compound	space group	case	theory	calculated band gap E$_{g}$ [eV]	observed
Nb$_{2}$CoSb	P2$_{1}$/m	-	PBEsol+DMFT	0.0	-
Rb2SnH5F	I4mm	+0.75% uniaxial strain along [100]	HSE06	3.0	-
Ta$_{6}$FeAlGa	P$\bar{6}$	-0.5% strain applied along the [0001] axis	PBEsol	0.0	-
vanadium diboride (VB$_{2}$)	R$\bar{3}$m	-	HSE06	0.0	VB2 (P6/mmm): band gap 0 eV (a metal, no gap)
C$_{2}$H$_{12}$N$_{12}$O$_{4}$	C2/c	-	rVV10	2.0	-
PbHg2STe2	Imm2	-	HSE06	1.1	-
TaCu	R$\bar{3}$m	-	BLYP	0.0	-
ordered CdGe$_{0.5}$Si$_{0.5}$P$_{2}$	I$\bar{4}$	-	LAK	2.0	-
Bi2Te3-type indium sesquitelluride	-	-	HISS+SOC	0.0	In2Te3 (α, F-43m): band gap 1.1 eV (298 K)
W2MoRh	R-3m	-	r2SCAN	0.0	-
Ta$_{2}$NbSbO$_{10}$	Pm	(010) biaxial strain, ε = +4.5%	PBE0@PBE	3.9	-
Al7Sb5As2	R3m	-2% biaxial strain in the (0001) plane	TPSSh	1.2	-
carbon bisulfide (CS$_{2}$)	Cmce	(010) biaxial strain, ε = +1.5%	HSE06+D3	4.3	-
PdIn$_{2}$F$_{5}$	P4/mmm	-	MVS	0.0	-
orthorhombic nickel monogermanide	-	+1.2% shear deformation between [100] and [001]	PBEsol	0.0	-
Ga$_{7}$As$_{6}$Sb	R3m	using the Ga$_{7}$P$_{6}$Sb cell parameters	r2SCAN	0.6	-
TlUF$_{6}$	R$\bar{3}$	-	LDA	0.6	-
cadmium metatitanate (CdTiO$_{3}$)	Pnma	-	DD-r²SCANH	4.0	band gap 2.8 eV (powder, diffuse reflectance)
Y$_{2}$InC	P6$_{3}$/mmc	-	r²SCAN+SOC	0.0	-
lutetium(III) fluoride (LuF$_{3}$)	P6$_{3}$/m	using the NpF$_{3}$ cell parameters	PBEsol	6.7	-
Y$_{2}$ZnSi	P4/mmm	-	PBEsol	0.0	-
zinc carbodiimide (ZnCN$_{2}$)	P6$_{3}$/mmc	-	HSE06	3.2	ZnCN2 (I-42d): band gap 4.32 eV (indirect gap)
Sc$_{3}$O	P6$_{3}$22	(0001) biaxial strain, ε = +1%	HSE06	0.0	-
C$_{7}$H$_{3}$ClN$_{2}$O$_{2}$	P$\bar{1}$	(001) biaxial strain, ε = +2.25%	mBEEF	2.9	-